Calculated properties

Formula, Space group, Case, Method, MLIP-BTE ⟨κ_lat⟩ at 300 K [W m⁻¹ K⁻¹], "Lattice thermal conductivity (LTC) along the highest-LTC direction, MLFF-based BTE, 300 K [W m⁻¹ K⁻¹]", Lowest directional lattice thermal conductivity at 300 K from the Boltzmann transport equation with a machine-learning interatomic potential [W m⁻¹ K⁻¹], Ratio of maximum to minimum directional lattice thermal conductivity at 300 K from the Boltzmann transport equation with a machine learning interatomic potential, "Isotopically pure mean κ_L at 300 K (MLIP, BTE) [W m⁻¹ K⁻¹]", Average phonon linewidth-to-frequency ratio at 300 K from the Boltzmann transport equation with a machine-learned interatomic potential [%], experimental value
tetradymite-type Sb2Te2Se, -, temperature: 300, "Boltzmann equation in PET-MAD, on a structure that the potential relaxed and DFT didn't", 1.66, 2.22, 0.54, 4.13, 1.66, 5.15, -
cubic TiOS, P213, temperature: 300, "Boltzmann equation in PET-MAD, on a structure that the potential relaxed and DFT didn't", 6.59, 6.59, 6.59, 1.00, 6.65, 1.44, -
orthorhombic TiCaO3, Pnma, temperature: 300, "Boltzmann equation in PET-MAD, on a structure that the potential relaxed and DFT didn't", 4.54, 4.68, 4.39, 1.07, 4.55, 4.60, thermal conductivity = 4.7 W/(m K) (298 K)
In4SnS4, Pa-3, temperature: 300, "Boltzmann equation in PET-MAD, on a structure that the potential relaxed and DFT didn't", 3.30, 3.30, 3.30, 1.00, 3.30, 1.18, -
monoclinic Sn3Ca2O8, C2/m, temperature: 300, "Boltzmann equation in PET-MAD, on a structure that the potential relaxed and DFT didn't", 9.86, 11.61, 6.36, 1.83, 10.06, 1.30, -
tetragonal Zn2CdMgTe4, I-42m, temperature: 300, "Boltzmann equation in PET-MAD, on a structure that the potential relaxed and DFT didn't", 7.61, 7.90, 7.04, 1.12, 7.84, 1.03, -
tetragonal SnZnAg2Te4, I-4, temperature: 300, "Boltzmann equation in PET-MAD, on a structure that the potential relaxed and DFT didn't", 1.85, 1.87, 1.84, 1.02, 1.86, 3.15, -
Ag2GaAlO4, P-3m1, temperature: 300, "Boltzmann equation in PET-MAD, on a structure that the potential relaxed and DFT didn't", 29.56, 30.37, 27.94, 1.09, 30.12, 1.23, -
orthorhombic Mg2SiO4, Pnma, "temperature: 300, grain: 20", "Boltzmann equation in PET-OMat, on a structure that the potential relaxed and DFT didn't", 8.37, 10.78, 5.07, 2.12, 8.48, 1.50, thermal conductivity = 5.573 W/(m K) (forsterite)
MgZn2Se3, Imm2, temperature: 300, "Boltzmann equation in PET-MAD, on a structure that the potential relaxed and DFT didn't", 14.88, 15.82, 14.21, 1.11, 15.68, 0.77, "MgZn2Se3 (alloy, P63mc): thermal conductivity = 2.287 W/(m K) (295 K, photopyroelectric calorimetry)"
tetragonal TiSi2O6, P42/mnm, temperature: 300, "Boltzmann equation in PET-MAD, on a structure that the potential relaxed and DFT didn't", 15.36, 17.59, 14.24, 1.24, 15.48, 1.65, -
rhombohedral ZnMgTeSe, R3m, temperature: 300, "Boltzmann equation in PET-MAD, on a structure that the potential relaxed and DFT didn't", 8.00, 8.12, 7.94, 1.02, 8.40, 1.28, -
orthorhombic HgGeN2, Pna21, temperature: 300, "Boltzmann equation in PET-MAD, on a structure that the potential relaxed and DFT didn't", 6.31, 7.08, 5.33, 1.33, 6.47, 1.10, -
orthorhombic Lu2CaO4, Pnma, "temperature: 300, grain: 20", "Boltzmann equation in PET-MAD, on a structure that the potential relaxed and DFT didn't", 3.09, 5.51, 1.73, 3.18, 3.09, 3.80, -
cubic MgTe, F-43m, temperature: 300, "Boltzmann equation in PET-MAD, on a structure that the potential relaxed and DFT didn't", 17.26, 17.26, 17.26, 1.00, 18.10, 0.88, -